GGA-PBEsol run on Nb2Co3Al (space group Cmmm) finished: minimum optical phonon frequency ω_min at the Γ point (imaginary modes negative) = 40.65 cm⁻¹
HSE run on WV6Si (space group Pm-3) finished: Poisson's ratio νH in the Hill approximation = 0.325, vL (polycrystal) = 6.459 km/s, transverse sound velocity vt of the polycrystalline aggregate = 3.290 km/s, Debye temperature from elastic wave velocities = 463.2 K
r2SCAN+rVV10 run on ZrSi2Ge (space group I4/mmm) finished: average volume per atom = 17 Å³/atom
LDA run on Sc2NiAs (space group Amm2) finished: average volume per atom = 17 Å³/atom
r²SCAN run on BiLa6Se12 (space group R-3) finished: N(E) within ~0.4 eV of EF = 0.331 states/eV per atom
GGA-PBEsol run on CuAuCs4As2 (space group C2/m) finished: average volume per atom = 34 Å³/atom
r2SCAN+D3(BJ) run on ordered Cd0.25Zn0.75S (space group Amm2) finished: E_f = -1.0 eV/atom
PET-MAD-S 1.6 (machine-learned potential) run on Ga2SbN2As (space group P3m1) finished: Voigt–Reuss–Hill shear modulus = 24.63 GPa, Hill Young's modulus EH = 67.37 GPa, C11 = 122.9 GPa, C12 = 98.67 GPa, C13 = 46.91 GPa, C33 = 138.1 GPa
PET-OMAD-S (machine-learned potential) run on RhNbTaTi (space group F-43m) (remark: without LO-TO splitting) finished: highest Γ-point phonon frequency = 226 cm⁻¹
AM05 run on MnP-type nickel monosilicide (space group Pnma), -1% axial strain in the [001] direction finished: computed energy gap = 0.0 eV; vs experimental value: unstrained NiSi (Pnma): band gap 0 eV (a metal, no gap)
HSE run on CuNiLaSi (space group P63mc) finished: computed energy gap = 0.0 eV
GFN1-xTB (tight binding) run on rock-salt InP (space group Fm-3m), +0.5% biaxial strain in the (110) plane (remark: without LO-TO splitting) finished: highest Γ-point phonon frequency = 238 cm⁻¹; vs experimental value: unstrained InP (zinc blende (B3), F-43m): highest zone-centre phonon 306.9 cm⁻¹ (confocal micro-Raman)
HSE run on InVPF6 (space group P3) finished: average volume per atom = 24 Å³/atom
GGA-PBEsol run on monoclinic silver carbonate, 2.5 GPa (remark: without LO-TO splitting) finished: highest Γ-point phonon frequency = 1510 cm⁻¹
GGA-PBEsol run on BiMg2Sr4AsSb2 (space group Pm) finished: E_f = -0.9 eV/atom
r²SCAN run on lutetium monosilicide (LuSi) (space group Cmcm) finished: average volume per atom = 20 Å³/atom